Simulation summary

Formula; Symmetry; System; Method; Result; expt.
Al1 Cd1 H5; No. 71; -; HSE06; calculated smallest direct gap 1.792 eV; -
Cs2Se5; C2/m; -; r2SCAN; calculated smallest direct gap 1.145 eV; -
Bi1 S3 Sb1; No. 12; fixed BiSbSe3 cell; HSE06+D3; calculated smallest direct gap 1.518 eV; -
C1 N1; No. 58; pressurized to 4 GPa; PBEsol; calculated smallest direct gap 4.600 eV; -
Al4 Ba1 Se7; No. 15; -; r2SCAN+rVV10; calculated smallest direct gap 2.265 eV; -
ZrGeO4; I41/a; +4.5% shear strain between [100] and [001]; vdW-DF; calculated smallest direct gap 4.079 eV; -
Ag2 Ge1 S3; No. 36; (100) in-plane biaxial strain of +2.4%; HSE06; "calculated smallest direct gap 1.816 eV; energy relative to the unstrained cell 6.248 meV/atom; mean in-plane stress, positive in tension 1.893 GPa"; unstrained Ag2 Ge1 S3 (Cmc21): smallest direct gap 2.13 eV (powder, UV-vis diffuse reflectance)
scheelite LuVO4; -; -; r2SCAN; calculated smallest direct gap 2.904 eV; LuVO4 (I41/amd): band gap 3.8 eV (single crystal)
He; No. 229; pressurized to 2 GPa; HSE06+D3; calculated smallest direct gap 21.86 eV; -
C20H10N2; P-1; -; evGW0@r2SCAN; calculated smallest direct gap 2.619 eV; -
Al1 Ga2 P1 Te3; No. 8; -; HSE06; calculated smallest direct gap 0.417 eV; -
CsVCl6; F-43m; -; B3PW91; calculated smallest direct gap 2.417 eV; -